| Compound | Symmetry | Case | lab value | Functional | Remark | ΔEf [eV/atom] |
|---|---|---|---|---|---|---|
| Li3MgO | Pm-3m | - | - | HSE | - | -0.74 |
| Ti3NbC3 | Cmcm | - | - | SOGGA | - | -0.78 |
| intermetallic NbVPt14 | P-1, #2 | - | - | GGA-PBEsol | - | -0.34 |
| MnPbSb2O8 | Cmmm, #65 | - | - | HSE | - | -1.30 |
| Al7Bi3As2Sb2 | R3m, #160 | - | - | WC | doubtful: it includes the strain energy of another functional's geometry | -0.09 |
| CdHg3STe3 | Pmm2, #25 | - | - | GGA-PBEsol | - | -0.22 |
| Ti4MoCu3 | P4/mmm | - | - | MS1 | doubtful: it includes the strain energy of another functional's geometry | -0.14 |
| vanadium palladium arsenide (VPd5As) | P4/mmm, #123 | - | - | PET-OMat-S (machine-learned potential) | - | -0.32 |
| vanadium boride (VB4) | Immm, #71 | - | - | RPA@PBEsol | doubtful: it includes the strain energy of another functional's geometry | -0.27 |
| Ag2CdSnS2Se2 | Aem2 | - | - | WC | doubtful: it includes the strain energy of another functional's geometry | -0.23 |
| Cd3Mg5S4Se4 | P3m1 | - | - | MACE-MPA-0 (machine-learned potential) | - | -1.07 |
| Sr3Ga3Ge2TaO14 | P321, #150 | - | - | GGA-PBEsol | - | -2.43 |
| C12H16Cl2AgN4O2 | P-1, #2 | - | - | MACE-MPA-0 (machine-learned potential) | doubtful: it includes the strain energy of another functional's geometry | -0.26 |
| C28H10F8S4 | P21/c | - | - | LDA | doubtful: it includes the strain energy of another functional's geometry | -0.26 |
| RbNaIrF6 | P312 | - | - | GGA-PBEsol | - | -2.14 |
| CdGa4Sb4Se | Cm, #8 | - | - | HSE | - | -0.34 |
| hafnium tantalum germanide (HfTaGe) | P4/nmm, #129 | - | - | LAK | doubtful: it includes the strain energy of another functional's geometry | -0.54 |
| Mg2Cd3Se4Te | Imm2 | - | - | r²SCAN | - | -0.97 |
| sodium silver sulfide (NaAgS) | Cmme, #67 | - | - | PBEsol+D3(BJ) | doubtful: it includes the strain energy of another functional's geometry | -0.60 |
| intermetallic ScTi4In5 | P4/mmm, #123 | - | - | PET-OMat-S (machine-learned potential) | - | -0.21 |
| CoPS | Pmn21, #31 | - | - | r²SCAN | - | -0.62 |
| tin vanadium rhenium sulfide (Sn2VReS8) | Imm2, #44 | - | - | r2SCAN+D3(BJ) | - | -0.50 |
| magnesium titanium oxide (MgTiO3) | I4/m, #87 | - | MgTiO3 (R-3): formation enthalpy = -1570 kJ/mol (298 K, Kubaschewski's thermochemical tables) | GGA-PBEsol | - | -2.93 |
| intermetallic GdPdGa | P-62m, #189 | - | - | GGA-PBEsol | - | -0.89 |
| molybdenum sulfide (MoS2) | P63mc, #186 | - | MoS2 (P63/mmc): formation enthalpy = -276 kJ/mol, or -0.954 eV/atom | rev-vdW-DF2 | - | -0.77 |
| Tl2SeCl4Br2 | I4/mmm, #139 | - | - | HSE | - | -0.62 |
| cerium lutetium potassium fluoride (CeLuK2F8) | P4/mmm, #123 | - | - | r²SCAN | doubtful: it includes the strain energy of another functional's geometry | -3.88 |
| Pt5CuP | P4/mmm | - | - | r2SCAN-L | doubtful: it includes the strain energy of another functional's geometry | -0.22 |
| Ti3MoAl2 | P-3m1 | - | - | PET-OMat-S (machine-learned potential) | - | -0.36 |
| intermetallic Mn2Au4Cu3 | C2/m, #12 | - | - | r²SCAN | - | -0.17 |
| La4VP2Se | P2/m, #10 | - | - | LDA | not the ground state; doubtful: it includes the strain energy of another functional's geometry | -0.95 |
| intermetallic FeSn2 | Fddd, #70 | FM | - | GGA-PBEsol | - | -0.03 |